{"compound": "Cu4 O4 Zr1", "space_group": "#13", "method": "r2SCAN meta-GGA", "cell volume per atom [Å^3/atom]": 13.8}
{"compound": "Au1 Bi1 In2", "space_group": "#164", "method": "r2SCAN+rVV10", "cell volume per atom [Å^3/atom]": 26.0}
{"compound": "TiIrF5", "space_group": "P-1", "method": "r2SCAN+U", "cell volume per atom [Å^3/atom]": 12.9}
{"compound": "Hf3 N5 Ti1", "space_group": "#36", "method": "r2SCAN meta-GGA", "cell volume per atom [Å^3/atom]": 11.4}
{"compound": "Nb2 Ni3 P4", "space_group": "#11", "method": "r2SCAN+rVV10", "cell volume per atom [Å^3/atom]": 13.8}
{"compound": "B1 Co2 Ni4", "space_group": "#125", "method": "r2SCAN meta-GGA", "cell volume per atom [Å^3/atom]": 9.8}
{"compound": "Mo2FeBe2", "space_group": "P4/mbm", "method": "r2SCAN meta-GGA", "cell volume per atom [Å^3/atom]": 11.6}
{"compound": "ordered Sc0.2Ga0.8N", "space_group": "#156", "method": "r2SCAN meta-GGA", "cell volume per atom [Å^3/atom]": 11.4}
{"compound": "orpiment (As2S3)", "space_group": "P21/c", "method": "r2SCAN+rVV10", "cell volume per atom [Å^3/atom]": 23.6, "experiment": "volume 23.14 Å³/atom (diffraction)"}
{"compound": "Ba2 S5 Y2", "space_group": "#12", "method": "r2SCAN meta-GGA", "cell volume per atom [Å^3/atom]": 30.0}
{"compound": "Mg1 O20 V8", "space_group": "#6", "method": "r2SCAN+rVV10", "cell volume per atom [Å^3/atom]": 12.2}
{"compound": "Zr2S5", "space_group": "C2/m", "method": "r2SCAN+rVV10", "cell volume per atom [Å^3/atom]": 21.6}
{"compound": "Co1 Mn1 Pa1 Si2", "space_group": "#129", "method": "r2SCAN meta-GGA", "cell volume per atom [Å^3/atom]": 15.2}
{"compound": "FeRuRhSn", "space_group": "F-43m", "method": "r2SCAN meta-GGA", "cell volume per atom [Å^3/atom]": 14.9}
{"compound": "ordered Sn0.5Ge0.5O2", "space_group": "#60", "method": "r2SCAN+rVV10", "cell volume per atom [Å^3/atom]": 10.5}
{"compound": "Co2 Rh1 Si1", "space_group": "#166", "method": "r2SCAN meta-GGA", "cell volume per atom [Å^3/atom]": 12.2}
{"compound": "C1 Hf1 O4", "space_group": "#61", "method": "r2SCAN+rVV10", "cell volume per atom [Å^3/atom]": 10.4}
{"compound": "Co2 Hf1 O6 Zn1", "space_group": "#12", "method": "r2SCAN+U", "cell volume per atom [Å^3/atom]": 10.4}
{"compound": "Ag5 Au3 Si2", "space_group": "#8", "method": "r2SCAN meta-GGA", "cell volume per atom [Å^3/atom]": 18.1}
{"compound": "Ba10 Ni5 O17", "space_group": "#71", "method": "r2SCAN meta-GGA", "cell volume per atom [Å^3/atom]": 16.0}
{"compound": "Cu1 In1 O1", "space_group": "#129", "method": "r2SCAN meta-GGA", "cell volume per atom [Å^3/atom]": 13.1}
{"compound": "LiCoRuO4", "space_group": "P4122", "method": "r2SCAN+U", "cell volume per atom [Å^3/atom]": 10.5}
{"compound": "Ni4Al6O15(BO3)", "space_group": "Pm", "method": "r2SCAN meta-GGA", "cell volume per atom [Å^3/atom]": 9.3}
{"compound": "Al3 B1 Sr1", "space_group": "#123", "method": "r2SCAN meta-GGA", "cell volume per atom [Å^3/atom]": 18.1}